First-principles data

Crystal, Space group, System, Theory, Remark, Result, experiment
In2S2Te, "I41md, tetragonal", -, GGA-PBEsol, -, bulk elastic modulus 16 GPa, -
Mo3WTa, "I4mm, tetragonal", -, EAM (force field), without LO-TO splitting, top zone-centre optical mode 220 cm^-1, -
MgHf5, "P4/mmm, tetragonal", -, GGA-PBEsol, without LO-TO splitting, top zone-centre optical mode 219 cm^-1, -
Ti3NbSb2P2, "P3m1, trigonal", +3% axial strain in the [0001] direction, HSE, -, V/N 18.0 Å^3/atom, -
AlKTe2, "I-42d, tetragonal", -, HSE, -, calculated E_g 2.97 eV, -
MnScCsCl6, "P312, trigonal", -, TASK, -, maximum local spin moment 4.640 μB, -
ZnPdRhLi, "F-43m, cubic", -, r²SCAN, -, ρ_calc 8.933 g/cm³; average nearest-neighbor distance ⟨d_NN⟩ 2.571 angstrom; unit cell dimension a 5.938 angstrom; Li-site bond length averaged over the 8 nearest neighbours 2.571 angstrom, -
La2CN2O2, "P-3m1, trigonal", -, GGA-PBEsol, -, Voigt–Reuss–Hill shear modulus 23.39 GPa; Young's modulus (Voigt–Reuss–Hill average) 65.37 GPa; elastic stiffness constant C11 162.6 GPa; elastic stiffness constant C12 77.66 GPa; elastic stiffness constant C13 76.11 GPa, -
SnAlTe3, "P-31m, trigonal", -, rVV10, -, minimum optical phonon frequency ω_min at the Γ point (imaginary modes negative) 20.94 cm^-1, -
Nb2Ti, "Cmcm, orthorhombic", -, BLYP, -, density of states within about 0.2 eV of the Fermi energy 1.578 states/eV per atom, -
Ti2TaSiC4, "P3m1, trigonal", -1.6% axial strain in the [0001] direction, GGA-PBEsol, -, minimum optical phonon frequency ω_min at the Γ point (imaginary modes negative) 78.42 cm^-1, -
Ga3InN3As, "Cm, monoclinic", (010) plane strained biaxially by +1%, HISS, -, E(ε) − E(0) 2.872 meV/atom; direction-averaged in-plane stress σ_ip (positive for tension) 3.139 GPa, -
Al3CuNi2Y3, "P-62m, hexagonal", -, MACE-MPA-0 (machine-learned potential), -, bulk elastic modulus 83 GPa, -
vaesite (NiS2), -, -, PET-OMAD-S (machine-learned potential), -, Voigt–Reuss–Hill shear modulus 45.56 GPa; Young's modulus (Voigt–Reuss–Hill average) 120.0 GPa; elastic stiffness constant C11 162.7 GPa; elastic stiffness constant C12 82.58 GPa; elastic stiffness constant C44 49.65 GPa; polycrystalline Poisson's ratio ν (Hill average) 0.317, -
La2MgSiO6, "R-3, rhombohedral", -, LMBJ, -, harmonic mean of the directional hole effective masses 1.964 m_0, -
B7NP6, "I-4m2, tetragonal", -1.2% axial strain in the [001] direction, PET-MAD-S 1.6 (machine-learned potential), -, V/N 10.8 Å^3/atom, -
MgSr2S3, "P-3m1, trigonal", -, r²SCAN, -, harmonic mean of the directional hole effective masses 0.557 m_0, -
MgHfPt4Zn2, P4/mmm, -, r²SCAN, -, E_f -0.86 eV/atom, -
ilmenite-type CaPbO3, R-3, -, LDA, -, mean electronic dielectric constant ε_∞ 4.762; mean long-wavelength refractive index 2.182; birefringence Δn (n_e − n_o) -0.172; minimum optical phonon frequency ω_min at the Γ point (imaginary modes negative) 105.2 cm^-1, -
TaRb3Se2Po2, "Fmm2, orthorhombic", -, r²SCAN, -, minimum optical phonon frequency ω_min at the Γ point (imaginary modes negative) 34.15 cm^-1; mean electronic dielectric constant ε_∞ 4.265; mean long-wavelength refractive index 2.065, -
Zn2MgSrH7F, "Amm2, orthorhombic", -, GLLB-SC, -, harmonic mean of the directional hole effective masses 0.790 m_0, -
K3RbBeP2, R3m, -, GGA-PBEsol, doubtful, mean electronic dielectric constant ε_∞ 4.458; mean long-wavelength refractive index 2.111, -
Ge2BiInSe5, "Cm, monoclinic", -, GGA-PBEsol, doubtful, mean electronic dielectric constant ε_∞ 27.89; mean long-wavelength refractive index 5.281, -
IrScLiP, "F-43m, cubic", -, MACE-MPA-0 (machine-learned potential), -, Voigt–Reuss–Hill shear modulus 21.57 GPa; Young's modulus (Voigt–Reuss–Hill average) 61.79 GPa; elastic stiffness constant C11 186.6 GPa; elastic stiffness constant C12 133.9 GPa; elastic stiffness constant C44 18.88 GPa; polycrystalline Poisson's ratio ν (Hill average) 0.432, -
TlCaSbBr6, "P312, trigonal", -, LDA, -, m_e* 1.15 m_0, -
WHfTiO6, P312, -, GGA-PBEsol, without LO-TO splitting, top zone-centre optical mode 655 cm^-1, -
Rb2PdOSe, Imm2, -, GGA-PBEsol, -, m_e* 0.89 m_0, -
Al3In4P6As, "R3m, rhombohedral", -, PET-OMAD-S (machine-learned potential), -, E_f -0.33 eV/atom, -
ZnCu2I4, "I-42m, tetragonal", -, MS2, -, calculated minimum direct band gap 1.897 eV, "ZnCu2I4 (I-42m): band gap = 3.1 eV (film, optical absorption)"
RbWF6, R-3, -, TASK, "doubtful: the cells may be in different spin or electronic states, so their differences needn't come from the stated change", calculated E_g 0.00 eV, -
NaLi3Be2S4, Cm, at 2 GPa, PET-OMAD-S (machine-learned potential), -, V/N 14.8 Å^3/atom, -
MgTiSc2N, "P4/mmm, tetragonal", -, r²SCAN, -, calculated E_g 0.00 eV, -